DFT results

Calculations on Rb2Ag4S3 (C2/m) with r2SCAN yield a magnetic moment of 0.0 μB per atom. With r2SCAN, we obtain for SnTcO4 (I41md) a theoretical min. direct gap of 1.07 eV. Calculations on BaSb2O6 (P63/mcm) with DD-r2SCANH with spin-orbit coupling yield a theoretical bandgap of 6.3 eV. Calculations on FeRhF6 (R-3) with r2SCAN+U yield a D_calc of 4.67 g cm⁻³ and a ΔE vs. competing phases of 22 meV/atom. Calculations on Ra2UZrO6 (Fm-3m) with r2SCAN+U yield a V/N of 17 Å3/atom. Calculations on BaLaTi2O6 (Fm-3m) with r2SCAN+U yield a maximum local magnetic moment of 0.34 Bohr magnetons, a magnetization of 0.09 T, an unsigned degree of spin polarisation at EF of 89 % and a min(E_non-FM) − EFM of 15.3 meV per magnetic atom. With r2SCAN+rVV10, we obtain for Bi2Mn2Te5 (P-3m1) a V/N of 30 Å3/atom. Calculations on TlS (Cmce) with r2SCAN+rVV10 yield a V/N of 26 Å3/atom. In the lab, TlS (I4/mcm) shows a volume of 25.76 Å³/atom (diffraction). Calculations on HfCoH3 (Cmcm) with PBE yield a V/N of 8 Å3/atom. With RPBE against the same mixture, we obtain for cubic CaZrF6 (Fm-3m) (compare: mixture) a RPBE energy relative to the mixture of competing phases of -126 meV/atom. With r2SCAN+U, we obtain for Li2ZnMnF6 (R-3) a theoretical min. direct gap of 4.12 eV. With r2SCAN+rVV10, we obtain for Ni2(OH)4·H2O (P1) a theoretical min. direct gap of 1.80 eV. With r2SCAN, we obtain for KGaTe2 (I-42d) a V/N of 36 Å3/atom. Calculations on CoSb3 skutterudite with PBE yield a formation energy per atom of -0.2 eV/atom. Experiment gives CoSb3 (Im-3) a formation enthalpy of -15 kcal/mol (298 K). Calculations on B2 CoAl (Pm-3m) with PBE yield a formation energy per atom of -0.6 eV/atom. In experiments on CoAl (Pm-3m), the formation enthalpy is -26.4 kcal/mol (CsCl type). Calculations on Gd(OH)S (P63mc) with r2SCAN+rVV10 yield a formation energy per atom of -2.3 eV/atom.